YScIn2N4 (space group Fmmm), -1.5% uniaxial strain along [010] by vdW-DF → volume 14 Å³/atom
C3GeSi6 (space group #160) by PBE → volume 14 Å³/atom
rutile stannic oxide (space group #136), starting from orthorhombic Pnnm by GW (G0W0 from PBE) → theoretical band gap 1.9 eV; vs lab value: band gap = 3.5 eV (rutile)
alpha-PbO2-type germania (space group #60) by PBE → lowest optical phonon at the zone centre (negative if imaginary) 176.9 cm⁻¹, mean electronic relative permittivity 4.721, long-wavelength refractive index (mean over directions) 2.173; vs lab value: GeO2 (P42/mnm): electronic permittivity = 4.1 (in the basal plane); GeO2 (quartz, P3121): refractive index = 1.735
HfNbO4 (space group Pc) by PBEsol → density of states within about 0.4 eV of the Fermi level 0.382 states/eV per atom
TiWO5 (space group #107) by LDA (remark: doubtful) → mean electron effective mass 0.37 m_e
lanthanum lutetium oxide (space group #156) by MACE-MPA-0 (machine-learned potential) → formation energy -3.6 eV/atom
Ba2TiCrO6 (space group #123) by SevenNet-l3i5 (machine-learned potential) → elastic constant C44 97.10 GPa, Poisson's ratio (Hill average) 0.273, longitudinal speed of sound in a polycrystal 6.590 km/s, transverse speed of sound in a polycrystal 3.681 km/s, elastic Debye temperature 518.1 K
Hf3Mo3C2N4 (space group P3m1) by r²SCAN → lattice constant a 3.029 Å, lattice constant c 16.93 Å, density 11.15 g/cm³, mean distance to the nearest neighbour 2.214 Å
InGaAl2O6 (space group #146), under an applied pressure of 7.5 GPa by rSCAN (remark: doubtful) → hole mass (harmonic mean over directions) 1.821 m_e
nickel(II) oxide (space group #129) by LDA → volume 9 Å³/atom; vs lab value: NiO (Fm-3m): volume = 9.08 Å³/atom (diffraction)
CdZn3S2Se2 (space group #160), ε_biax = +1.2% in the (11-20) plane by PBEsol → energy relative to the unstrained cell 2.341 meV/atom, mean in-plane stress, positive in tension 1.408 GPa
Si2SeCTe5 (space group #156), under an applied pressure of 4 GPa by rev-vdW-DF2 (remark: doubtful: the cell's symmetry or starting geometry may have kept it from a lower structure) → change in volume -9.652 %
PbCdSe2 (space group #166), ε_biax = +3% in the (0001) plane by PBE → mean electron effective mass 0.19 m_e
LaNdBi2 (space group #166), ε_biax = +3% in the (0001) plane by PBE → lattice constant a 4.803 Å, lattice constant c 22.23 Å, density 7.862 g/cm³, mean distance to the nearest neighbour 3.329 Å, shortest distance from La to its first shell of neighbours 3.347 Å, longest distance from La to its first shell of neighbours 3.347 Å
β-gallium(III) nitride, ε_biax = +1.5% in the (001) plane by r2SCAN+D4 → energy relative to the unstrained cell 4.180 meV/atom, mean in-plane stress, positive in tension 3.899 GPa
NaLiBa2Bi2 (space group #189) by PET-OMat-S (machine-learned potential) → elastic constant C44 20.12 GPa
HgSnS2 (space group P4mm) by PBE → mean Fermi velocity 8.096 10⁵ m/s
Ag5CuGaSn (space group Pmm2), at 2.5 GPa by revPBE → volume 18 Å³/atom
tungsten phosphide (space group #109) by PBEsol → density of states within about 0.2 eV of the Fermi level 0.531 states/eV per atom, mean Fermi velocity 4.764 10⁵ m/s, shear modulus (Hill average) 123.4 GPa, Young's modulus (Hill average) 319.9 GPa, elastic constant C11 430.1 GPa, elastic constant C12 206.0 GPa
VFeSb (space group F-43m), on the lattice of NbFeSb by PBE → bulk modulus 106 GPa
h-tungsten(VI) oxide (space group #191) by PBE → shear modulus (Hill average) 113.4 GPa, Young's modulus (Hill average) 281.4 GPa, elastic constant C11 378.1 GPa, elastic constant C12 86.46 GPa, elastic constant C13 31.82 GPa
Ge2BiGaSe5 (space group #156) by LDA → volume 22 Å³/atom
La2YAl3O9 (space group #65), ε_biax = +2.4% in the (001) plane by HSE06@PBE → theoretical band gap 4.5 eV
Hg2PBr (space group #160), ε_biax = +1.5% in the (0001) plane by LDA → theoretical band gap 0.0 eV
GeBi3SbTe7 (space group #156), ε_biax = -4.5% in the (0001) plane by rev-vdW-DF2 → volume 32 Å³/atom
Co2PdPtCu4 (space group #99) by SevenNet-0 (machine-learned potential) → formation energy 0.0 eV/atom
MgCu2-type SrAl2 (space group #227) by PET-OMat-S (machine-learned potential) (remark: without LO-TO splitting) → highest zone-center phonon frequency 271 cm-1
MoReS3Se (space group #156), uniaxially strained by -1.5% along [1-100] by PBE+D3(BJ) → lattice constant a 3.103 Å, lattice constant c 12.40 Å, density 7.280 g/cm³, mean distance to the nearest neighbour 2.409 Å, shortest distance from Re to its first shell of neighbours 2.356 Å, longest distance from Re to its first shell of neighbours 2.589 Å
cadmium selenide, 2D sheet by PBE → mean in-plane Young's modulus of the sheet 23.40 N/m
ordered ZnS0.5Se0.5 (space group #156) by r²SCAN → volume 21 Å³/atom
beta-Si3N4 (space group P63/m), at 7.5 GPa by LDA → mean electronic relative permittivity 4.242; vs lab value: Si3N4 (P63/m) at ambient pressure: electronic permittivity = 4